First-principles data

DFT-PBEsol predicts that the Ni2Pt (10-11) surface (space group #164) (slab thickness = 6.4 Å) has a work function φ of 5.19 eV.
rVV10 gives the N3NbTi2 (010) surface (space group #71) (slab thickness = 8.6 Å) a work function φ of 3.20 eV.
AM05 gives the lanthanum hexaboride (110) surface (space group #221) (slab thickness = 8.8 Å) a work function φ of 4.83 eV. Experiment gives it a work function of 2.65 eV (single crystal, (110) face, 300 K, field-emission retarding potential).
revPBE predicts that the FePtSi2 (001) surface (space group #4) (slab thickness = 14.0 Å) (remark: doubtful) has a work function φ of 4.75 eV.
DFT-PBEsol gives the (110) surface of Ni2CuZn3 (space group P4/mmm) (7.6 Å film) a work function φ of 4.65 eV.
DFT (LDA) predicts that the (101) surface of RbFe2As2 (space group I4/mmm) (10.7 Å film) has a work function φ of 4.20 eV.
DFT-PBE predicts that the AlCZr2 MAX phase (11-20) surface (slab thickness = 8.2 Å) has a work function φ of 2.39 eV.
DFT-PBEsol gives the AlCoNiRu (110) surface (space group #216) (slab thickness = 6.1 Å) a work function φ of 4.90 eV.
DFT-PBE predicts that the (10-11) surface of CaAl2Ge2 (space group P-3m1) (9.7 Å film) has a work function φ of 4.18 eV.
WC predicts that a (100) surface slab of AsNbSi (about 10 Å thick, with tin in place of the outermost arsenic) has a work function φ of 4.22 eV.
DFT-PBE gives the point defect P(Se) in a sheet of HfSeTe (25% P-doped, at an in-plane biaxial strain of +2.4%) a work function φ of 5.59 eV.
DFT-PBEsol predicts that a sheet of RhAsI (space group P3m1) (1 layer) (remark: doubtful) has a work function φ of 4.62 eV.
r2SCAN+rVV10 predicts that the BiPd2Sb (11-20) surface (space group #187) (slab thickness = 4.2 Å) has a work function φ of 4.11 eV.
DFT-PBE gives the (001) surface of PdSn (space group Pnma) (12.6 Å film) a work function φ of 4.19 eV.
r2SCAN+rVV10 predicts that the CNVW (11-20) surface (space group #160) (slab thickness = 9.0 Å) has a work function φ of 4.48 eV.
DFT-PBEsol gives the (110) surface plane of vacancy-ordered double perovskite cesium hexachlorotungstate(IV) (slab thickness = 10.7 Å) a work function φ of 4.22 eV.
DFT (r2SCAN) predicts that the C11b niobium disilicide (100) surface (slab thickness = 6.6 Å) has a work function φ of 4.35 eV. Experimentally, NbSi2 (P6222) has a work function of 4.19 eV (298 K).
RPBE predicts that the (100) surface of HfCoNiSi2 (space group I-4m2) (3.7 Å film) has a work function φ of 4.09 eV.
DFT-PBEsol gives the cubic aluminium antimonide (110) surface (slab thickness = 6.5 Å) (remark: doubtful) a work function φ of 4.92 eV. Experimentally, it has a work function of 4.86 eV ((110) face).
DFT-PBE predicts that the CoNiSi4 (11-20) surface (space group #166) (slab thickness = 7.6 Å) has a work function φ of 4.94 eV.
DFT-PBEsol gives the δ-AuSn (10-10) surface (space group #194) (slab thickness = 15.0 Å) a work function φ of 4.25 eV.
DFT-PBE gives the MoN2Ta (10-10) surface (space group #164) (slab thickness = 5.0 Å) a work function φ of 4.56 eV.
DFT-PBE gives the (111) surface of Pd (space group Fm-3m) (17.9 Å film) a work function φ of 5.25 eV. Experimentally, the (111) surface of Pd (Fm-3m) has a work function of 5.55 eV ((111) face).
DFT-PBE gives the MnNiSeTe (11-20) surface (space group #156) (slab thickness = 3.9 Å) (remark: doubtful) a work function φ of 4.68 eV.
rev-vdW-DF2 predicts that a free-standing 2D crystal of 1T-vanadium(IV) sulfide (space group #164) (4-layer slab) has a work function φ of 5.73 eV.
DFT-PBEsol gives the trigonal barium silicide (11-20) surface (space group #164) (slab thickness = 8.1 Å) a work function φ of 3.18 eV.
DFT-PBE gives the (100) surface of Ti2BC (space group P21/m) (8.7 Å film) a work function φ of 3.14 eV.
DFT-PBEsol predicts that a (111) film of NiSi2 (about 9 Å thick) has a work function φ of 4.53 eV.
DFT (r2SCAN) predicts that the PtSn4 (110) surface (space group #68) (slab thickness = 11.2 Å) has a work function φ of 4.22 eV. Measurements on PtSn4 (orthorhombic PtSn4, Ccce) find a work function of 4.7 eV (film, (010) face, photoemission secondary electron cut-off).
DFT-PBE gives the ordered W0.6Mo0.4 (100) surface (space group #12) (slab thickness = 10.6 Å) a work function φ of 3.65 eV.
DFT (LDA) predicts that the Mn3Pt (0001) surface (space group #194) (slab thickness = 7.9 Å) (remark: doubtful) has a work function φ of 5.56 eV.
DFT (LDA) predicts that the GaIn2Sb3 (010) surface (space group #44) (slab thickness = 6.8 Å) has a work function φ of 4.76 eV.